In experiments on CuSeO3 (monoclinic, P21/c) at ambient pressure, the ordered moment is 0.46 μB (for Cu, 1.5 K, neutron diffraction). Within HSE06+D3(BJ), triclinic CuSeO3 (space group P-1) (at 4 GPa) (remark: not the ground state) is found to have a largest atomic spin magnetic moment of 0.756 μB.
In experiments on unstrained CrSiTe3 (layered rhombohedral, R-3), the ordered moment is 2.86 μB (single crystal, for Cr, 2 K, dc magnetization). rhombohedral CrSiTe3 (space group R-3) (+2.4% uniaxial strain along [1-100]) was studied in PBEsol+SOC, where its largest atomic spin magnetic moment equals 3.086 μB and its magnitude of the largest atomic orbital magnetic moment equals 0.005 μB.
Within HISS, AgMnO2 (space group C2/m) (+2% biaxial strain in the (100) plane, other dimensions held) (remark: not the ground state) is found to have a largest atomic spin magnetic moment of 3.561 μB, an E_strain of 13.07 meV atom⁻¹ and a mean in-plane stress σ∥ (positive = tensile) of 7.952 GPa.
Within mBEEF, tetragonal Cs2RuClBr5 (space group I4mm) is found to have a largest atomic spin magnetic moment of 1.593 μB.
trigonal Ba2CoZnO2Se2 (space group P3m1) (on the lattice of Sr2CoZnO2Se2) was studied in HSE06, where its largest atomic spin magnetic moment equals 2.434 μB.
Within GGA-PBEsol, monoclinic H4NiO2Br2 (space group C2/m) is found to have a largest atomic spin magnetic moment of 1.471 μB.
Within r²SCAN, hexagonal PtNi5 (space group P-6m2) (+1.5% biaxial strain in the (0001) plane) (remark: doubtful: the cells may be in different spin or electronic states, so their differences needn't come from the stated change) is found to have a largest atomic spin magnetic moment of 0.939 μB, an E_strain of -0.811 meV atom⁻¹ and a mean in-plane stress σ∥ (positive = tensile) of 3.798 GPa.
rhombohedral AgCuF6 (space group R-3) was studied in AM05 (remark: doubtful: a missing or small moment may come from starting with too little spin, or none), where its largest atomic spin magnetic moment equals 0.000 μB.
Within r²SCAN, triclinic Cs3CuF6 (space group P-1) (at 6 GPa) is found to have a largest atomic spin magnetic moment of 1.228 μB.
When unstrained Ba2LaRuO6 (P-1) is measured, the ordered moment is 1.96 μB (powder, for Ru, neutron diffraction). Within PBEsol+SOC, Ba2LaRuO6 (space group P-1) (+1% biaxial strain in the (100) plane) (remark: not the ground state) is found to have a largest atomic spin magnetic moment of 1.929 μB and a magnitude of the largest atomic orbital magnetic moment of 0.031 μB.
trigonal PbInFeF6 (space group P3m1) was studied in r2SCAN-L, where its largest atomic spin magnetic moment equals 4.076 μB.
Within LC-ωPBE, CuSiO3 (space group Pmma) (remark: not the ground state) is found to have a largest atomic spin magnetic moment of 0.770 μB.
Within HSE06, triclinic FrRuCl4F2 (space group P-1) (remark: not the ground state) is found to have a largest atomic spin magnetic moment of 2.172 μB.
monoclinic Cs2PuBr5Cl (space group Cm) was studied in HSE06+SOC, where its largest atomic spin magnetic moment equals 3.705 μB and its magnitude of the largest atomic orbital magnetic moment equals 4.126 μB.
Within HISS, tetragonal NaTbO2 (space group I41/amd) (-0.5% biaxial strain in the (001) plane) is found to have a largest atomic spin magnetic moment of 5.908 μB, an E_strain of 0.548 meV atom⁻¹ and a mean in-plane stress σ∥ (positive = tensile) of -1.257 GPa.
tetragonal GdSeF (space group P4/nmm) (on the lattice of GdSF) was studied in GGA-PBEsol, where its largest atomic spin magnetic moment equals 6.878 μB.
Within GGA-PBEsol, GdVO4 (space group P4/nbm) (-3% uniaxial strain along [110], other dimensions held) is found to have a largest atomic spin magnetic moment of 6.871 μB, an E_strain of 7.201 meV atom⁻¹ and a uniaxial stress (tension positive) of -6.679 GPa.
Within MGGAC, MnZnSe2 (space group P-4m2) is found to have a largest atomic spin magnetic moment of 4.306 μB.
FrMnBr2Cl (space group Cmcm) was studied in MGGAC (remark: not the ground state), where its largest atomic spin magnetic moment equals 4.575 μB.
Within GGA-PBEsol, cubic Ba2IrZnO6 (space group Fm-3m) (+2% biaxial strain in the (001) plane) (remark: not the ground state) is found to have a largest atomic spin magnetic moment of 1.104 μB, an E_strain of 5.227 meV atom⁻¹ and a mean in-plane stress σ∥ (positive = tensile) of 3.151 GPa.
Measurements on RbVI3 (P63/mmc) find an ordered moment of 1.4 μB (for V, extrapolated to 0 K). hexagonal RbVI3 (space group P63/mmc) was studied in LDA+U (remark: not the ground state), where its largest atomic spin magnetic moment equals 2.685 μB.
rhombohedral SrVF6 (space group R-3m) (+1% biaxial strain in the (11-20) plane) was studied in r²SCAN, where its largest atomic spin magnetic moment equals 0.833 μB, its E_strain equals -0.584 meV atom⁻¹ and its mean in-plane stress σ∥ (positive = tensile) equals 0.359 GPa.
trigonal Ca2FeO3 (space group P-3m1) was studied in TASK, where its largest atomic spin magnetic moment equals 3.728 μB.
Within optB88-vdW+U, TaV2MoO6 (space group R3) (remark: doubtful: the run may have ended in a false, metastable or unconverged electronic or spin state) is found to have a largest atomic spin magnetic moment of 2.457 μB.
rhombohedral GdGa3O6 (space group R3) (-2.4% uniaxial strain along [0001]) was studied in HSE06, where its largest atomic spin magnetic moment equals 6.910 μB, its E_strain equals 4.280 meV atom⁻¹ and its uniaxial stress (tension positive) equals -5.331 GPa.
Within BLYP, cubic VPt (space group Pm-3m) (on the lattice of VRu) is found to have a largest atomic spin magnetic moment of 1.465 μB.
Within r2SCAN0, GdTaO4 (space group P2/c) (-2% biaxial strain in the (001) plane) is found to have a largest atomic spin magnetic moment of 6.959 μB, an E_strain of 9.542 meV atom⁻¹ and a mean in-plane stress σ∥ (positive = tensile) of -6.327 GPa.
rhombohedral Na2MnSnCl6 (space group R3) (on the lattice of Na2MnSnBr6) was studied in HISS, where its largest atomic spin magnetic moment equals 4.644 μB.
Within HSE06, EuOH (space group R-3m) (-4.5% biaxial strain in the (0001) plane, other dimensions held) is found to have a largest atomic spin magnetic moment of 5.925 μB.
Within HSE06, rhombohedral SbCrO3 (space group R3c) (remark: doubtful) is found to have a largest atomic spin magnetic moment of 2.557 μB.
Within r2SCAN+rVV10, hexagonal MoVTe4 (space group P-6m2) (-4.5% uniaxial strain along [1-100]) is found to have a largest atomic spin magnetic moment of 1.217 μB, an E_strain of 17.33 meV atom⁻¹ and a uniaxial stress (tension positive) of -4.735 GPa.
Within AM05, cubic NiZrF6 (space group Fm-3m) (-0.75% biaxial strain in the (001) plane) is found to have a largest atomic spin magnetic moment of 1.699 μB, an E_strain of 1.407 meV atom⁻¹ and a mean in-plane stress σ∥ (positive = tensile) of -1.889 GPa.